First-principles data

GGA-PBE run on Nb3Cr3Ga2 (space group Pmm2) finished: volume = 15.0 Å³/atom
LDA run on trigonal MgHg2SeTe2 (space group #156), +2.25% shear strain between [0001] and [11-20] (remark: doubtful: the cell may not be fully relaxed) finished: energy relative to the unstrained cell = 0.696 meV/atom
PET-OMat-S+D3(BJ) (machine-learned potential) run on monoclinic ordered In0.75Al0.25Sb (space group #6) finished: volume = 33.5 Å³/atom
HSE06+D3(BJ)-ATM run on monoclinic ordered Y3In0.5Al0.5N4 (space group #12), +1.5% uniaxial strain along [100], other dimensions held finished: calculated band gap = 1.70 eV
PET-OMat-S (machine-learned potential) run on tetragonal Mn6GaGe (space group #123) finished: shear modulus (Hill average) = 60.60 GPa, Young's modulus (Hill average) = 159.2 GPa, elastic constant C11 = 278.6 GPa, elastic constant C12 = 22.81 GPa, elastic constant C13 = 127.2 GPa, elastic constant C33 = 171.0 GPa
MS2 run on hexagonal B2NP (space group #187) (remark: doubtful: it includes the strain energy of another functional's geometry) finished: energy of formation = 0.13 eV/atom
LDA run on InS (space group R3m) finished: lowest optical phonon at the zone centre (negative if imaginary) = 46.99 cm⁻¹
GGA-PBEsol run on monoclinic ordered In0.375Al0.625N (space group #6) finished: mean distance from the In site to its 4 nearest neighbours = 2.115 Å
PET-OMat-S (machine-learned potential) run on tetragonal Sr2ZrVO6 (space group #123) finished: volume = 13.4 Å³/atom
PET-MAD-S 1.6 (machine-learned potential) run on monoclinic HfZr5N6 (space group #12), +0.5% uniaxial strain along [001] finished: energy relative to the unstrained cell = 0.280 meV/atom, uniaxial stress, positive in tension = 1.445 GPa
PET-MAD-S 1.6 (machine-learned potential) run on orthorhombic ordered AlP0.25As0.5Sb0.25 (space group #25) (remark: without LO-TO splitting) finished: top optical phonon = 408 cm-1
GGA-PBEsol run on monoclinic Pd3CoB4 (space group #6) finished: mean distance from the Pd site to its 7 nearest neighbours = 2.352 Å
HSE06@PBE run on As2Te3, free-standing 2D crystal, +4.8% biaxial strain in its plane finished: ionization energy = 5.27 eV
MACE-MPA-0 (machine-learned potential) run on monoclinic ordered Hf0.5Zr0.5GeO4 (space group #3) finished: lowest optical phonon at the zone centre (negative if imaginary) = 92.03 cm⁻¹
r²SCAN run on monoclinic BaMnInF7 (space group #15) finished: net moment = 0.50 μB/atom
r²SCAN run on hcp Ni finished: density of states within about 0.2 eV of the Fermi level = 1.544 states/eV per atom, spin polarisation near the Fermi level = -81.34 %, largest spin moment on one atom = 0.840 μB; vs observed: Ni (fcc, Fm-3m): ordered moment = 0.6 μB (for Ni, 0 K, neutron diffraction)
r²SCAN run on tetragonal SnZrO3 (space group #99) finished: density = 5.916 g/cm³, mean distance to the nearest neighbour = 2.097 Å, lattice constant a = 4.081 Å, lattice constant c = 4.347 Å, mean distance from the Sn site to its 4 nearest neighbours = 2.428 Å
GGA-PBEsol run on triclinic ordered Sn0.0625Ge0.3125Si0.625 (space group #1), -3.6% uniaxial strain along [010] finished: volume = 21.2 Å³/atom
GGA-PBEsol run on orthorhombic Hg3SnSe2Te2 (space group #47) finished: energy of formation = -0.17 eV/atom
GGA-PBE run on orthorhombic LaCoO2Te (space group #25) finished: volume = 19.2 Å³/atom
PBE+D3(BJ) run on monoclinic NiPS3 (space group #12), +2% biaxial strain in the (001) plane finished: lattice constant a = 5.862 Å, lattice constant b = 10.16 Å, lattice constant c = 6.407 Å, density = 3.393 g/cm³, mean distance to the nearest neighbour = 2.128 Å, shortest distance from P to its first shell of neighbours = 2.052 Å; vs observed: NiPS3 (C2/m): a = 5.812 Å (on the paper's own axes)
GGA-PBE run on orthorhombic HfSnO4 (space group #65), +3% uniaxial strain along [100], other dimensions held finished: energy relative to the unstrained cell = 11.69 meV/atom, uniaxial stress, positive in tension = 9.791 GPa
LDA run on monoclinic Bi4PO4I (space group #12) (remark: doubtful: the gap is so narrow that the bands may be inverted) finished: hole mass (harmonic mean over directions) = 0.392 m_e
GGA-PBEsol run on Ga4TeSeS2, sheet, +1% biaxial strain in its plane finished: mean electron mass = 0.19 m_e